Calculated properties

Task: estimate the r2SCAN result for Mg3Pt2In [Fd-3m].
Answer: B0 94 GPa

Task: estimate the r2SCAN+U result for a (100)-oriented NiCuO2 surface [#12].
Answer: H adsorption energy at an anion site -0.15 eV

Task: estimate the the study of a defect (r2SCAN+rVV10, against HSE06's band edges) result for an interstitial sodium atom (Na_i) in CdHg2MgSe4 [#121].
Answer: energy of formation of the defect with the Fermi energy at the gap centre, in the growth limit that favours it 0.18 eV and midgap interstitial formation energy E_form relative to the elemental phase -1.60 eV

Q: What does r2SCAN give for the (110) surface of Li2BaSrH6 [Fm-3m] (remark: may be polar)?
A: The E_surf is 1.53 J/m^2.

Q: What does r2SCAN give for a (010)-oriented CoFe2 surface [#63]?
A: The E_surf is 2.67 J/m^2.

Q: What does RPBE give for cubic V3Si (compare: elements)?
A: The V0 (RPBE) is 13.26 Å3/atom, the energy of formation E_f at the RPBE level is -0.449 eV/atom and the maximum atomic moment m_max at the RPBE level is 0.00 μ_B.
In the lab, V3Si (Pm-3n) shows a volume of 13.03 Å³/atom (diffraction) and a formation enthalpy of -185.6 kJ/mol (powder, calorimetry).

Q: What does r2SCAN give for RuSi2 [#64]?
A: The net magnetic moment μ is 0.00 μ_B/atom.

Q: What does PBEsol give for GaZn2Ti3 [#65]?
A: The enthalpy of formation is -0.33 eV/atom.

Task: estimate the HSE06 result for orthoenstatite-type MgGeO3.
Answer: computed VBM–CBM gap 4.99 eV
Experiment gives it an optical gap of 5.68 eV (polycrystal, 295 K, diffuse reflectance).

Q: What does HSE06+D3 give for HfW17Se36 [P-6m2]?
A: The calculated density is 9.92 g cm⁻³ and the decomposition energy (negative if stable) is 37 meV atom⁻¹.

Task: estimate the HSE06 result for GaCsS2-mC16 [#15].
Answer: computed VBM–CBM gap 4.29 eV

Q: What does HSE06 give for Cu2GeTe2Se [#36]?
A: The computed VBM–CBM gap is 0.43 eV.

Task: estimate the r2SCAN result for G-phase Ni16Sc6Ge7.
Answer: enthalpy of formation -0.60 eV/atom

Q: What does HSE06 give for Y3TlTe2 [#71]?
A: The computed VBM–CBM gap is 0.00 eV.

Task: estimate the PBEsol result for a (01-18)-oriented Zr4C3N surface [#166].
Answer: work function φ 3.46 eV

Q: What does HSE06 give for CdAs2 [#14]?
A: The computed minimum direct band gap is 0.63 eV.

Q: What does the study of a defect (r2SCAN, against HSE06's band edges, with one trapped carrier's self-interaction removed) give for an interstitial hydrogen atom (H_i) in Mg3TeO6 [#148]?
A: The energy of formation of the defect with the Fermi energy at the gap centre, in the growth limit that favours it is 0.69 eV.

Q: What does RPBE give for a (001)-oriented Ni5Ce2B4 surface [#12] (nonmagnetic calculation)?
A: The E_surf is 1.27 J/m^2.

Q: What does r2SCAN give for MoVZr [#74]?
A: The maximum local magnetic moment is 0.58 μ_B, the magnetization is 0.00 T, the abs((N_↑ − N_↓)/(N_↑ + N_↓)) at EF is 0.00 % and the energetic preference for ferromagnetism over the lowest-lying alternative ordering is -5 meV per magnetic atom.

Q: What does HSE06 give for GaCdSbTe [#160]?
A: The hole Fermi surface complexity factor (HSE06) is 1.1, the mh* in the lightest direction (HSE06) is 0.17 m0, the maximum effective mass of holes over all directions with the HSE06 hybrid functional is 0.98 m0, the smallest HSE06 direct gap between the top two valence bands near the band edge is 0.12 eV, the assured Nv*K* for holes (HSE06) is 1.1 and the assured HSE06 hole DOS effective mass is 0.24 m0.

Q: What does r2SCAN+rVV10 give for 1T-TiSe2 [P-3m1]?
A: The E_exfol is 21.77 meV/Å².

Task: estimate the G0W0 from r2SCAN (with r2SCAN's spin-orbit coupling added) result for SnHfO4 [#65].
Answer: computed difference between the direct and fundamental band gaps (G0W0+SOC) 0.00 eV

Task: estimate the r2SCAN result for a (104)-oriented In3CuMg4 surface [#123].
Answer: E_surf 0.60 J/m^2

Q: What does r2SCAN+rVV10 give for Y2GeO2 [#139]?
A: The enthalpy of formation is -2.71 eV/atom.